Computed values

Crystal  Symmetry  Case  Functional  Result  measured
spinel nickel germanate  -  -  r2SCAN+U  magnetic moment per atom 0.0 μB per atom  -
NaInS2  P-4m2  -  HSE06  enthalpy of formation -1.0 eV/atom  -
SiNBr  Pca21  -  rev-vdW-DF2  average volume per atom 19 Å3/atom  -
Cu4MgY  F-43m  -  r2SCAN  magnetic moment per atom 0.0 μB per atom  -
AlMoYC  C2/c  compare: mixture  BEEF-vdW against the same mixture relaxed again  reaction energy for formation from competing phases with the BEEF-vdW functional 9 meV atom⁻¹  -
RuMg  I4122  -  r2SCAN  density ρ 6.00 g cm⁻³; energy relative to competing phases 154 meV atom⁻¹; cohesion energy 3.96 eV/atom; density of states at the Fermi level 0.80 per eV per atom  -
HfZr4C4  C2/c  -  r2SCAN  enthalpy of formation -1.0 eV/atom  -
AuSrBaN  Cmcm  -  r2SCAN+rVV10  elastic shear modulus 22 GPa; Young's modulus 56 GPa  -
Fe3CrC2O4F12  Cm  -  r2SCAN+rVV10  maximum local magnetic moment 4.01 μ_B; saturation magnetisation μ_0M_s 0.08 T; E(lowest non-FM order) − E(FM) -75 meV per magnetic atom  -
cubic boron arsenide  F-43m  -  r2SCAN+rVV10  bulk modulus K 143 GPa  bulk modulus 148 GPa (zinc blende)
barium rhodate (BaRhO3)  Pnma  -  PBEsol  bulk modulus K 77 GPa  -
Sn(OH)Br  P-421c  -  r2SCAN+rVV10  average volume per atom 19 Å3/atom  -
HfMg2O4  P4122  spin-restricted  r2SCAN  enthalpy of formation -3.3 eV/atom  -
sulvanite-type copper tantalum selenide  -  -  r2SCAN+rVV10  average volume per atom 22 Å3/atom  -
InMn2C  R-3m  -  r2SCAN  magnetic moment per atom 0.0 μB per atom  -
Ti3La5O12  P21/c  double counting: following, bands: pbesol, kelvin: 600  PBEsol+DMFT at 600 K  DMFT fractional weight of one magnetic ion species in the states at the poorer gap edge 66 %  -